| formula | space group | method | result | measured |
|---|---|---|---|---|
| LuYMgCd | F-43m | r2SCAN | magnetic moment 0.00 μB per atom | - |
| Ba2NiMnO6 | R-3m, no. 166 | PET-OMat, harmonic, on a structure that the potential relaxed and DFT didn't | frequency of the softest zone-centre optic mode with a machine-learning interatomic potential (negative when imaginary) 71 cm⁻¹; ω_max(Γ) (MLIP, no LO-TO splitting) 588 cm⁻¹; lowest vibrational wavenumber among modes that double the unit cell (machine-learned force field, negative when imaginary) 38 cm⁻¹; frequency of the most unstable phonon mode with a machine-learned interatomic potential (negative, or 0 if all modes are stable) 0 cm⁻¹; phonon ω_max (MLIP) 600 cm⁻¹; first moment of the normalised phonon DOS from a machine-learned potential 286 cm⁻¹ | - |
| Na2PtH4 | I4/mmm, no. 139 | derived from r2SCAN and from the RPA on formation and cohesion (on PBE's orbitals) | RPA correction to E_form 0.07 eV/atom | - |
| Na6Mn5Te8 | Cm | r2SCAN | mass density 4.17 g cm⁻³; decomposition energy ΔEd (compound minus competing phases) 30 meV/atom; cohesion energy 3.00 eV/atom | - |
| LiGaO2 (lithium gallium oxide) | Pna21, no. 33 | G0W0 with the Bethe-Salpeter equation (from r2SCAN) | computed optical gap E_opt from G_0W_0 plus the Bethe-Salpeter equation 5.70 eV; G0W0-BSE energy of the first direct exciton 5.70 eV; computed electron–hole binding energy counted in the optical gap E_opt 0.50 eV | band gap 5.6 eV (powder, optical band gap) |
| NiMnF4 | P21/c | r2SCAN+U | magnetic moment 0.50 μB per atom | - |
| Li2AuF5 | P-1 | r2SCAN | computed minimum vertical gap between the valence and conduction bands 2.36 eV | - |
| KOH·2H2O | I4mm, no. 107 | HSE06 | computed minimum vertical gap between the valence and conduction bands 7.07 eV | - |